DFT results

Measurements on YTaON2 (alloy, Pnma) find a band gap of 2.1 eV (diffuse reflectance).
Task: estimate the r2SCAN result for YTaON2 (space group P-1).
Answer: computed bandgap energy 1.90 eV

Task: estimate the HSE06 result for Rh(SH)S (space group R3m).
Answer: computed bandgap energy 2.22 eV

Task: estimate the HSE06 result for C7H8BrCuNO (space group P-1).
Answer: computed bandgap energy 3.51 eV

Task: estimate the HSE06 result for Ho2O2Se (space group P-3m1) (remark: 4f levels left out).
Answer: computed bandgap energy 3.14 eV

Task: estimate the r2SCAN result for Hf2Co3 (space group Cmce).
Answer: computed bandgap energy 0.00 eV

In experiments on CuRh2S4 (Fd-3m), the band gap is 0 eV (a metal, no gap).
Q: What does HSE06 give for thiospinel CuRh2S4?
A: The computed bandgap energy is 0.00 eV.

Q: What does r2SCAN give for the barium strontium hydride BaSr4H10 (space group R-3m)?
A: The computed bandgap energy is 1.21 eV.

Q: What does HSE06 give for Sr2Ca2P2O (space group I4/mmm)?
A: The computed bandgap energy is 1.88 eV.

Task: estimate the HSE06 result for Ba2AlWO6 (space group I4/mmm).
Answer: computed bandgap energy 1.29 eV

Q: What does r²SCAN+U give for LaNpCl6 (space group P-6)?
A: The computed bandgap energy is 2.80 eV.

Task: estimate the HSE06 result for ZrGe2O6 (space group P-31m).
Answer: computed bandgap energy 5.33 eV

Q: What does HSE06 give for SrBi2B4O10 (space group P-1)?
A: The computed bandgap energy is 4.98 eV.

Q: What does HSE06 give for the rubidium zinc palladium fluoride Rb2ZnPdF6 (space group Fm-3m)?
A: The computed bandgap energy is 3.29 eV.

Q: What does HSE06 give for Sm3ONSe2 (space group C2/m) (remark: 4f levels left out)?
A: The computed bandgap energy is 2.85 eV.

Task: estimate the HSE06 result for the sodium manganese vanadium selenide NaMnVSe3 (space group P21/m).
Answer: computed bandgap energy 0.36 eV

Task: estimate the r²SCAN+U result for the sodium yttrium chromium oxide Na3Y2CrO6 (space group C2/m).
Answer: computed bandgap energy 3.33 eV

Task: estimate the r2SCAN result for intermetallic CaAgGa (space group P-6m2).
Answer: computed bandgap energy 0.00 eV

Q: What does r²SCAN+rVV10 give for Ba(OH)2·H2O (space group Pmc21)?
A: The computed bandgap energy is 4.91 eV.

Q: What does r2SCAN give for the nickel antimonide Ni6Sb (space group R-3m)?
A: The computed bandgap energy is 0.00 eV.

Q: What does r2SCAN give for La2O2ICl (space group P4mm)?
A: The computed bandgap energy is 3.93 eV.

Q: What does r2SCAN give for Sr4Au3Zn (space group Pmm2)?
A: The computed bandgap energy is 0.00 eV.

Task: estimate the r²SCAN+U result for K2FeF5·H2O (space group C2/c).
Answer: computed bandgap energy 3.81 eV

Task: estimate the HSE06 result for MnSe3O9 (space group Cc).
Answer: computed bandgap energy 3.24 eV

Task: estimate the HSE06 result for C13H19NO3 (space group P-1).
Answer: computed bandgap energy 4.14 eV

Q: What does r2SCAN give for the manganese tin antimonide MnSnSb (space group Fddd)?
A: The computed bandgap energy is 0.00 eV.

Q: What does HSE06 give for the barium magnesium titanium nitride BaMg3TiN4 (space group Cm)?
A: The computed bandgap energy is 3.33 eV.

Experimentally, CeSb (Fm-3m) has a band gap of 0 eV (a metal, no gap).
Task: estimate the r²SCAN+rVV10 result for rock-salt cerium antimonide.
Answer: computed bandgap energy 0.00 eV

Task: estimate the HSE06 result for CuNi2GeO6 (space group R3).
Answer: computed bandgap energy 0.14 eV

Q: What does HSE06 give for Tl4TeBr2 (space group I-42d)?
A: The computed bandgap energy is 1.51 eV.

Task: estimate the HSE06 result for Sr3SbP (space group P21/c).
Answer: computed bandgap energy 1.29 eV

Q: What does HSE06 give for AgCmS2 (space group P21/c)?
A: The computed bandgap energy is 2.13 eV.

Q: What does r2SCAN give for the iron cobalt rhodium nitride Fe2CoRhN (space group P4/mmm)?
A: The computed bandgap energy is 0.00 eV.